DFT results

## zinc-blende CdTe, +1.5% biaxial strain in the (111) plane
PET-OMat-S+D3(BJ) (machine-learned potential) results
lattice thermal conductivity at 300 K, averaged over x, y and z: 5.517 W m-1 K-1
300 K lattice thermal conductivity (LTC) transverse to the c axis: 5.658 W m-1 K-1
κ$_{L}$ along the c axis at 300 K: 5.236 W m-1 K-1
isotropic average of the lattice thermal conductivity tensor at 300 K in the absence of isotopic disorder: 5.630 W m-1 K-1
observed: unstrained CdTe (F-43m): thermal conductivity = 6.28 W/(m K), thermal conductivity = 7.5 W/(m K) (300 K), thermal conductivity = 5.714 W/(m K) (295 K, photopyroelectric)